ordered Sc2HfAl0.5In0.5C [I4/mmm] by GGA-PBEsol -> calculated band gap 0.00 eV
MnAl [Pm-3m] by v2-sregTM -> calculated band gap 0.00 eV
NbRhCo4 [F-43m] by LDA (VWN) -> density of states within about 0.2 eV of the Fermi level 1.734 states/eV per atom, spin polarisation near the Fermi level -55.87 %, largest spin moment on one atom 1.225 μB
Al3Sb2As [Cm] by r²SCAN -> density 4.067 g/cm³, mean distance to the nearest neighbour 2.553 Å, lattice constant a 22.08 Å, lattice constant b 4.253 Å, lattice constant c 7.366 Å, β of the conventional cell 109.4 °
In2S2Se [R-3m] by rVV10 -> lowest optical phonon at the zone centre (negative if imaginary) -61.94 cm⁻¹
AlSCl [P3m1] by PET-OMAD-S+D3(BJ) (machine-learned potential) (remark: without LO-TO splitting) -> highest zone-center phonon 572 cm-1
Cd2MgTe3 [Imm2] by PET-OMAD-S (machine-learned potential) -> mean lattice thermal conductivity at 300 K 4.693 W/(m K), mean lattice thermal conductivity at 300 K with a single isotope of each element 4.776 W/(m K)
B2 RuAl [Pm-3m], -3% [111] uniaxial strain by HSE06 (remark: without LO-TO splitting) -> highest zone-center phonon 365 cm-1
SrAg2S2 [I41/amd], -2% [110] uniaxial strain by HSE06 -> calculated band gap 2.95 eV
CoNiAgIr [Pmm2], -0.5% uniaxial strain along [010] by GGA-PBEsol (remark: without LO-TO splitting) -> highest zone-center phonon 263 cm-1
ZnBiBr [Cmcm] by HSE06+D3(BJ) -> formation energy -0.46 eV/atom
WC-type OsB by r²SCAN -> elastic constant C13 199.5 GPa, elastic constant C33 862.3 GPa, elastic constant C44 207.2 GPa, Poisson's ratio (Hill average) 0.246, longitudinal speed of sound in a polycrystal 6.534 km/s, transverse speed of sound in a polycrystal 3.791 km/s
MgY3C [Pm-3m], +1% uniaxial strain along [110] by HSE06 -> volume 25.0 Å³/atom
AuSnAs [R3m] by PBEsol+D3 -> electron effective mass 0.18 m_e
NaNbF6 [Fm-3m], lattice parameters set to InNbF6 values by GGA-PBEsol (remark: without LO-TO splitting) -> highest zone-center phonon 639 cm-1
MgPbHgSnTe4 [P2/m] by GGA-PBEsol -> density of states within about 0.2 eV of the Fermi level 0.243 states/eV per atom, shear modulus (Hill average) 17.76 GPa, Young's modulus (Hill average) 47.56 GPa, Poisson's ratio (Hill average) 0.339, longitudinal speed of sound in a polycrystal 3.120 km/s, transverse speed of sound in a polycrystal 1.540 km/s
ordered Cu2Sn0.5Si0.5S3 [Cm], (001) biaxial strain, ε = -2.4% by HSE06 -> calculated band gap 1.47 eV [expt.: unstrained Cu2Sn0.5Si0.5S3 (alloy, Cc): band gap 1.4 eV]
MgCdHgSe3 [Cm] by r²SCAN -> electron effective mass 0.11 m_e
MgPd5Se [P4/mmm] by GGA-PBEsol -> density of states within about 0.2 eV of the Fermi level 0.281 states/eV per atom, shear modulus (Hill average) 56.51 GPa, Young's modulus (Hill average) 150.9 GPa, elastic constant C11 211.5 GPa, elastic constant C12 120.5 GPa, elastic constant C13 126.7 GPa
Sr2Bi2O7 [Imma], (010) biaxial strain, ε = +1% by HSE06 -> longest distance from Sr to its first shell of neighbours 2.937 Å, strain normal to the (010) plane -0.857 %
Be2HgSSe2 [Cmc21] by LDA -> calculated smallest direct gap 1.727 eV
Ga2TeSe2 [Cm] by r²SCAN (remark: doubtful: it includes the strain energy of another functional's geometry) -> formation energy -0.50 eV/atom
Fe6SnGe [P4/mmm], on the lattice of Fe6AlGe by r2SCAN+rVV10 -> calculated band gap 0.00 eV
Li2ThGeSe2S2 [P2/m] by HSE06 -> highest zone-centre vibration of the computed cell 304.4 cm⁻¹
MgSnZn3O5 [Imm2] by HISS (remark: doubtful) -> calculated smallest direct gap 1.135 eV
tetragonal PbTiO3 [P4mm], +3% biaxial strain in the (110) plane by r2SCANh -> volume 13.6 Å³/atom [expt.: unstrained PbTiO3 (P4mm): volume 12.68 Å³/atom (298 K, diffraction)]
YScAl4 [F-43m] by N12 -> volume 18.8 Å³/atom
YMn2GeSi [I4mm] by HSE06 (remark: doubtful) -> formation energy -0.55 eV/atom
c-Zr3N4 [I-43d], +2% biaxial strain in the (001) plane by r2SCAN+SOC -> calculated smallest direct gap 0.953 eV [expt.: unstrained Zr3N4 (cubic (c-Zr3N4), I-43d): band gap 1.6 eV]
InAl4P5 [R3m] by GGA-PBEsol -> formation energy -0.49 eV/atom
MgCuInTe3 [Cm] by MACE-MPA-0 (machine-learned potential) -> volume 32.4 Å³/atom
HgGeSe [P3m1] by GGA-PBEsol -> density 8.278 g/cm³, mean distance to the nearest neighbour 2.735 Å, lattice constant a 3.876 Å, lattice constant c 5.432 Å, mean distance from the Ge site to its 6 nearest neighbours 2.784 Å